HSE06+D3 run on montroydite (mercury monoxide) (space group Pnma, no. 62), -2.4% (010) biaxial strain, out-of-plane dimension fixed (remark: doubtful) finished: mh* (harmonic average over directions) = 1.179 mₑ
GGA-PBEsol run on tantalum monophosphide (TaP) (space group P-6m2, no. 187) finished: enthalpy of formation = -1.01 eV/atom
r²SCAN run on ThFe2Si2 (space group I4/mmm), -2.4% uniaxial strain along [100] finished: c-axis lattice parameter = 9.634 Å, calculated density = 8.615 g/cc, average distance from each atom to its closest neighbor = 2.417 Å, shortest bond length from Fe to its first coordination sphere = 2.250 Å, longest center-to-vertex distance in the Fe coordination polyhedron = 2.276 Å, average Poisson strain = 0.769 % [experiment: unstrained ThFe2Si2 (I4/mmm): a = 4.038, c = 9.82 Å (diffraction)]
GGA-PBEsol run on Nb4Al3 (space group I4/mmm), +1.5% biaxial strain in the (001) plane finished: electronic DOS in a window of about ±0.2 eV centered on the Fermi energy = 0.960 states/eV per atom, E_strain = 5.618 meV atom⁻¹, direction-averaged in-plane stress σip (positive for tension) = 3.820 GPa
MACE-MPA-0 (machine-learned potential) run on SrTaSbO6 (space group P312, no. 149) finished: mean atomic volume = 15.1 Å^3/atom
r²SCAN run on CrNi5C2N2 (space group Cm, no. 8), external pressure of 1.5 GPa finished: longest center-to-vertex distance in the N coordination polyhedron = 2.059 Å, volume change = -0.610 %
MACE-MPA-0 (machine-learned potential) run on Pt5Cu3 (space group R-3m, no. 166) finished: GH = 73.60 GPa, Hill-averaged Young's modulus = 198.1 GPa, elastic constant C11 = 347.4 GPa, elastic constant C12 = 170.1 GPa, elastic constant C13 = 143.3 GPa, elastic constant C33 = 321.4 GPa
GAM run on AgHg2InSe4 (space group P1) finished: mean atomic volume = 31.9 Å^3/atom
GGA-PBEsol run on TaNiPt (space group C2/m, no. 12), external pressure of 1.5 GPa finished: electronic DOS in a window of about ±0.4 eV centered on the Fermi energy = 0.504 states/eV per atom
r²SCAN run on Pd5PbAs (space group P4/mmm, no. 123), biaxially strained by -2.4% in the (001) plane finished: R(589 nm) = 64.96 %, n at 589 nm = 2.970, Im(ñ) at 589 nm = 4.260, n at 193 nm = 1.490, Im(ñ) at 193 nm = 1.760
HSE06+D3 run on AlIn3Br12 (space group C2), +2.4% biaxial strain in the (100) plane finished: mean atomic volume = 32.9 Å^3/atom
DFT-LDA run on rock-salt magnesium monosulfide (space group Fm-3m, no. 225) finished: relative energy vs. the sphalerite-type polymorph = -86.45 meV atom⁻¹